Crystal & Space group & Case & Method & Remark & Result & lab value \\
\hline
AlB2-type niobium diboride & - & - & PBEsol & - & mean atomic volume 9.1 Å^3/atom & - \\
FeNb$_2$RuSb$_2$ & P-4m2 & - & LDA & - & mean atomic volume 17.8 Å^3/atom & - \\
AuPd$_2$Sn & P-6m2 & - & vdW-DF-cx & doubtful: it relaxed to a cell whose proportions differ from the given one's by over 8% & mean atomic volume 17.4 Å^3/atom & - \\
wurtzite boron monophosphide & - & at 4 GPa & PBEsol & - & (V − V$_0$)/V$_0$ -2.230 % & - \\
Ga$_3$Pt$_2$ & P-3m1 & - & PBEsol & - & mean atomic volume 16.3 Å^3/atom & volume = 15.95 Å³/atom (diffraction) \\
B2NP & P3m1 & +1.5% biaxial strain in the (0001) plane, other dimensions held & PBE & - & hole conductivity effective mass (directional harmonic mean) 0.336 m_0; elastic strain energy 5.891 meV per atom; average of the two in-plane principal stresses (tension taken as positive) 7.554 GPa & - \\
Cu$_2$NbTi & Pmmm & - & WC & - & N(E) within ~0.2 eV of E$_F$ 0.907 states/eV per atom; average electron speed at the Fermi level 3.940 10⁵ m/s & - \\
BeZnS2 & P3m1 & -1% uniaxial strain along [0001] & PBEsol & - & strain averaged over the two transverse directions 0.237 % & - \\
PbPt & P6$_3$/mmc & - & LDA & - & N(E) within ~0.2 eV of E$_F$ 0.495 states/eV per atom; average electron speed at the Fermi level 7.801 10⁵ m/s & - \\
rock-salt silver monobromide & - & at 6 GPa & PBEsol & without LO-TO splitting & highest phonon wavenumber at q = 0 (without LO–TO splitting) 120 1/cm & AgBr (Fm-3m) at ambient pressure: highest zone-centre phonon = 85 cm⁻¹ (25 K, far-infrared reflection) \\
Mg$_3$PbS$_4$ & Pm-3m & - & LDA & - & N(E) within ~0.4 eV of E$_F$ 0.040 states/eV per atom; polycrystalline shear modulus in the Voigt-Reuss-Hill approximation 45.31 GPa; VRH Young's modulus 113.1 GPa; maximum phonon frequency at Γ (simulation cell) 265.2 1/cm; alloy formation enthalpy from the Fm-3m parent compounds PbS and MgS 148.4 meV per atom; isotropic Poisson ratio (VRH) 0.248 & - \\
ordered Si$_{0.5}$Sn$_{0.5}$ & P-6m2 & -0.8% biaxial strain in the (0001) plane & PBE0 & - & calculated band-gap energy 1.40 eV & - \\